Computed values

With r²SCAN, we obtain for RhAl3 [P6_3/mmc] an atomic volume of 15.2 Å3/atom.

Calculations on CoTa9O24 [P1] with r²SCAN+rVV10 yield an atomic volume of 11.5 Å3/atom.

Calculations on CaHf2O2N2 [R-3m] with rev-vdW-DF2 yield an atomic volume of 14.3 Å3/atom.

With HSE, we obtain for BaS2O6 [Pa-3] an atomic volume of 15.7 Å3/atom.

Calculations on PtCr2Se6 [P-31m] with r²SCAN+rVV10 yield an atomic volume of 20.7 Å3/atom.

With r²SCAN, we obtain for Mg2Pt3O8 [P6_3mc] an atomic volume of 11.4 Å3/atom.

Calculations on ScGa [Pm-3m] with r²SCAN+rVV10 yield an atomic volume of 18.4 Å3/atom. In the lab, ScGa (Cmcm) shows a volume of 19.98 Å³/atom (diffraction).

Calculations on copper(I) oxide [C2/m] with r²SCAN+U yield an atomic volume of 12.7 Å3/atom. As measured, Cu2O (Pn-3m) has a volume of 12.97 Å³/atom (diffraction).

With r²SCAN+rVV10, we obtain for ZnGaAl2 [P4/mmm] an atomic volume of 15.7 Å3/atom.

Calculations on Ag3Ge [Pmma] (non-spin-polarized) with r²SCAN yield an atomic volume of 19.0 Å3/atom.

Calculations on ScNiAs [F-43m] with r²SCAN yield an atomic volume of 16.2 Å3/atom.

With r²SCAN, we obtain for Tm11S15 [C2/m] an atomic volume of 23.2 Å3/atom.

Calculations on phenacite (beryllium silicate) with r²SCAN yield an atomic volume of 8.8 Å3/atom. As measured, it has a volume of 8.75 Å³/atom (298 K, diffraction).

Calculations on PtAlO4 [I41md] with r²SCAN yield an atomic volume of 9.9 Å3/atom.

With GGA-PBEsol, we obtain for sodium aluminate [P2_1/c] an atomic volume of 12.4 Å3/atom.

Calculations on PbGe2Te4 [R-3m] with rev-vdW-DF2 yield an atomic volume of 29.3 Å3/atom.

With r²SCAN, we obtain for Ag2ZnSiTe4 [I-42m] an atomic volume of 29.9 Å3/atom.

Calculations on yttrium oxyiodide [Pnma] with r²SCAN+rVV10 yield an atomic volume of 23.5 Å3/atom.

With HSE, we obtain for MgAs2O6 [P-31m] an atomic volume of 9.9 Å3/atom.

With r²SCAN, we obtain for AlGe2Si2As [P3m1] an atomic volume of 21.9 Å3/atom.

Calculations on Cs3Ag [Cmcm] (non-spin-polarized) with r²SCAN yield an atomic volume of 79.5 Å3/atom.

With r²SCAN+U, we obtain for Mg6ZnVO8 [P4/mmm] an atomic volume of 9.5 Å3/atom.

Calculations on ScTaMn3Co [P2_13] with r²SCAN yield an atomic volume of 15.0 Å3/atom.

With r²SCAN, we obtain for Be2GeO4 [Pnma] an atomic volume of 9.3 Å3/atom.